crystal, space group, system, functional, remark, result, experiment
ZnTiGa₂, "P4/mmm, no. 123", constrained to the MgTiGa₂ lattice, DFT (PBEsol), -, density of states within about 0.2 eV of the Fermi level 0.329 states/eV per atom; mean Fermi velocity 6.263 10⁵ m/s; shear modulus (Hill average) 52.32 GPa; Young's modulus (Hill average) 127.6 GPa; elastic constant C11 145.2 GPa; elastic constant C12 32.07 GPa, -
B2 RuAl, -, +1.6% equibiaxial strain in (110), DFT-LDA, -, "density of states within about 0.2 eV of the Fermi level 0.774 states/eV per atom; mean Fermi velocity 5.671 10⁵ m/s; energy relative to the unstrained cell 8.761 meV/atom; mean in-plane stress, positive in tension 6.627 GPa", -
In₂PbC, "P6₃/mmc, no. 194", -, DFT (PBEsol), -, density of states within about 0.2 eV of the Fermi level 0.312 states/eV per atom, -
Ti₄Mo₃, "Cm, no. 8", +1% equibiaxial strain in (010), HSE12, -, calculated band gap 0.00 eV, -
MgNbCu₂, "Fm-3m, no. 225", -, HISS, without LO-TO splitting, highest zone-center phonon 301 cm-1, -
TiVSnS₆, "R3, no. 146", -, r2SCAN meta-GGA, -, calculated band gap 0.00 eV, -
ZnMoSe₄, "P2/c, no. 13", -, PET-OMAD-S (machine-learned potential), -, lowest optical phonon at the zone centre (negative if imaginary) 39.68 cm⁻¹, -
CBr₄ phase II, -, at a pressure of 4 GPa, r2SCAN+rVV10, -, electron effective mass 1.66 m_e, -
V₅Cr₃, "P4/mmm, no. 123", uniaxial strain ε = +1% along [110], DFT (PBEsol), -, reflectance at 589 nm 60.79 %; refractive index at 589 nm 4.069; extinction coefficient at 589 nm 3.977; refractive index at 193 nm 0.673; extinction coefficient at 193 nm 2.299, -
W₃MoN₄, "Cm, no. 8", -, BLYP, -, density of states within about 0.4 eV of the Fermi level 0.552 states/eV per atom, -
4Hb-TaS₂, -, +0.5% equibiaxial strain in (0001), r2SCAN+rVV10, -, density of states within about 0.4 eV of the Fermi level 0.512 states/eV per atom, -
NbMn₂Te₆, "C2/m, no. 12", -, PBEsol+DMFT, -, largest lasting moment of a d shell in the paramagnet 3.544 μB; largest instantaneous moment of a d shell 3.762 μB, -
InGeP, "Cm, no. 8", -, PET-OMat-S (machine-learned potential), -, volume 21.6 Å³/atom, -
BaSrCuAsO, "P-1, no. 2", -, HSE06 hybrid DFT, -, density 5.470 g/cm³; mean distance to the nearest neighbour 2.337 Å; lattice constant a 7.976 Å; lattice constant b 7.987 Å; lattice constant c 9.153 Å, -
C16H4Cl4N4, P-1, -, rVV10, -, volume 12.4 Å³/atom, "volume 12.89 Å³/atom (296 K, diffraction)"
C₄Br₄S₃, "P-1, no. 2", -0.75% equibiaxial strain in (010), r2SCAN+D3(BJ), -, calculated band gap 1.51 eV, -
MoAu₅, "P-62m, no. 189", -1% equibiaxial strain in (0001), DFT (PBEsol), -, volume 16.5 Å³/atom, -
HfSnPtS6, P3m1, -, rev-vdW-DF2, -, volume 21.2 Å³/atom, -
Sc2In3YP6, P3m1, -, MACE-MPA-0 (machine-learned potential), -, bulk modulus 86 GPa, -
H6InGaN2F6, Cm, -, DFT-LDA, -, electron effective mass 0.56 m_e, -
Pb3Mg3SSe5, P3m1, +4.5% shear strain between [0001] and [1-100], HSE06 hybrid DFT, -, mean distance to the nearest neighbour 2.774 Å; shortest distance from Pb to its first shell of neighbours 2.921 Å; longest distance from Pb to its first shell of neighbours 3.092 Å, -
Mg2NiLi, Fm-3m, -, r2SCAN meta-GGA, -, bulk modulus 57 GPa, -
MnPt₂Li, "Fm-3m, no. 225", -, DFT (PBEsol), not the ground state, formation energy -0.41 eV/atom, -
hexagonal La₂O₃, -, uniaxial strain ε = +1% along [11-20], DFT (PBEsol), -, mean transverse strain -0.414 %, -
ilmenite-type MgGeO₃, -, "+1% strain along [0001], no Poisson relaxation", r2SCAN+rVV10, -, hole mass (harmonic mean over directions) 1.799 m_e, -
Cd5Hg2S7, R3m, -, DFT (PBEsol), -, formation energy -0.49 eV/atom, -
La3Pt3Bi4, I-43d, -1% biaxial strain in the (001) plane, r2SCAN meta-GGA, -, volume 26.5 Å³/atom, -
beta-tungsten oxide (W₁₀O₂₉), -, "[001], [010] shear strain component = +3.6%", r2SCAN meta-GGA, -, density of states within about 0.4 eV of the Fermi level 0.111 states/eV per atom; shear stress 2.241 GPa, -
W₄ReMo₃Sn₄, "Amm2, no. 38", "(100)-plane biaxial strain: +1.5%, cell clamped out of plane", r2SCAN meta-GGA, -, mean distance to the nearest neighbour 2.751 Å; shortest distance from Re to its first shell of neighbours 2.660 Å; longest distance from Re to its first shell of neighbours 3.206 Å, -
Sc₃O, "P6₃22, no. 182", +1.5% equibiaxial strain in (0001), r2SCAN meta-GGA, -, strain normal to the (0001) plane -0.768 %, -
Au3AgSn3, Cm, -1% biaxial strain in the (100) plane, TM, -, volume 21.2 Å³/atom, -
La₂GeBr₂, "P-3m1, no. 164", "[1-100], [11-20] shear strain component = +2.25%", LAK, -, hole mass (harmonic mean over directions) 0.955 m_e, -